[HSEsol] GaHTe2 (space group Cc): calculated lowest direct bandgap = 2.18 eV, D_calc = 5.11 g cm⁻³, formation energy with respect to competing phases = 93 meV per atom
[r2SCAN0] trigonal sodium yttrium tetrafluoride (space group P3): calculated lowest direct bandgap = 11.34 eV, D_calc = 4.39 g cm⁻³, formation energy with respect to competing phases = -35 meV per atom [observed: NaYF4 (β, fluorite structure, Fm-3m): density 3.87 g/cm³ (298 K)]
[r2SCAN meta-GGA] triclinic WCuLi3O5 (space group P-1): magnetic moment = 0.00 μB per atom
[r2SCAN+rVV10] PbBiO2Br (space group P4/mmm): D_calc = 8.69 g cm⁻³, cohesive energy of the solid = 3.93 eV atom⁻¹
[r2SCAN linear response] α-cobaltous iodide, transition: Néel: Curie-Weiss temperature from linear response = -47 K [observed: Curie-Weiss temperature 0 K]
[r2SCAN meta-GGA] tetragonal Al2Cu4La (space group I4/mmm): mean atomic volume = 15.7 Å^3/atom
[DFT (PBE)] rhombohedral AlTi2B6 (space group R-3m): E_f = -0.70 eV atom⁻¹
[r2SCAN+U] tetragonal Co2Rb5F12 (space group P4/m): mean atomic volume = 18.0 Å^3/atom
[r2SCAN+rVV10] rhombohedral GeBrCl (space group R-3): E_f = -0.71 eV atom⁻¹
[HSE06 hybrid DFT] CsNaHfF6 (space group R3): magnetic moment = 0.00 μB per atom
[r2SCAN+U] LiNbO3-type InFeO3: E_f = -1.79 eV atom⁻¹
[r2SCAN+rVV10] P-copper tungsten sulfide: D_calc = 4.85 g cm⁻³, formation energy with respect to competing phases = 41 meV per atom, cohesive energy of the solid = 4.65 eV atom⁻¹
[r2SCAN meta-GGA] hexagonal UMgRa2O6 (space group P6_3mc): mean atomic volume = 16.1 Å^3/atom
[r2SCAN with spin-orbit coupling in second variation] trigonal WMnNaCl6 (space group P312): r2SCAN magnetic anisotropy constant K = 0.71 MJ/m³, magnetic anisotropy energy (MAE) per magnetic atom calculated with the r²SCAN functional = 0.489 meV, orbital magnetic moment of the most magnetic atom (r2SCAN) = 0.001 μ_B
[DFT (PBE)] hexagonal Au2Nb (space group P6/mmm): E_f = -0.15 eV atom⁻¹
[r2SCAN meta-GGA] TlP (space group F-43m): E_f = 0.15 eV atom⁻¹
[HSE06 hybrid DFT] Rb2GeBr6 (space group Fm-3m): calculated electronic band gap = 1.46 eV
[HSE06 hybrid DFT] orthorhombic PtK2Te2 (space group Immm): calculated electronic band gap = 1.51 eV
[optB86b-vdW] monoclinic Ho2NBr3 (space group C2/m) (remark: 4f moments left out): areal magnetization of an isolated monolayer = 0 μB per nm²
[DFT (PBE)] wolframite-type scandium orthotantalate (space group P2/c): magnetic moment = 0.00 μB per atom
[HSE06 with spin-orbit coupling] orthorhombic AuLiS (space group Cmme): difference between the direct and fundamental band gaps (HSE06+SOC) = 0.65 eV, SOC-induced band gap narrowing (HSE06) = 0.15 eV
[r2SCAN+rVV10] rhombohedral CeNa2I6 (space group R-3): D_calc = 4.43 g cm⁻³, formation energy with respect to competing phases = 26 meV per atom, cohesive energy of the solid = 3.07 eV atom⁻¹
[DFT (PBE)] Li2BaPt2 (space group P-3m1): E_f = -0.39 eV atom⁻¹
[r2SCAN+D4] monoclinic AsO2Cl3 (space group P2_1): D_calc = 2.65 g cm⁻³, formation energy with respect to competing phases = 156 meV per atom
[r2SCAN+rVV10] LiHo(CN2)2 (space group C2/m): E_f = -0.88 eV atom⁻¹
[DFT (PBE)] orthorhombic Be5Ni2N2 (space group Immm): mean atomic volume = 8.2 Å^3/atom
[r2SCAN meta-GGA] orthorhombic AuPS4 (space group Ibam): magnetic moment = 0.00 μB per atom
[an optimally tuned hybrid] monoclinic calcium pentafluoroaluminate (space group P2_1/c): calculated electronic band gap = 13.45 eV
[PBEsol+DMFT at 600 K with a fixed double counting, paramagnetic] L21 AlCrMn2 (space group Fm-3m), double counting: fixed, kelvin: 600: calculated paramagnetic-phase band gap from dynamical mean-field theory = 0.0 eV, mass enhancement m*/m from DFT+DMFT = 1.9, DMFT Sommerfeld coefficient C_el/T per formula unit = 20.1 mJ/(mol K²), largest dynamically screened local magnetic moment along a single axis in the paramagnetic phase (DMFT) = 0.8 μ_B, largest instantaneous local magnetic moment along one axis from DMFT = 2.17 μ_B
[DFT (PBE)] orthorhombic VYO3: mean atomic volume = 11.3 Å^3/atom [observed: volume 11.14 Å³/atom (diffraction)]
[DFT (PBE)] orthorhombic Pd5Mn3 (space group Cmmm): maximum local magnetic moment = 3.88 μ_B, μ_0M = 0.40 T, unsigned degree of spin polarisation at E_F = 17 %, energy change from FM to the most stable non-FM ordering = -131 meV per magnetic atom [observed: ordered moment 3.4 μB (orthorhombic, powder, for Mn, other of two inequivalent Mn sites, neutron diffraction)]
[r2SCAN+rVV10] orthorhombic lutetium oxide hydroxide (space group Pmn2_1): E_f = -2.86 eV atom⁻¹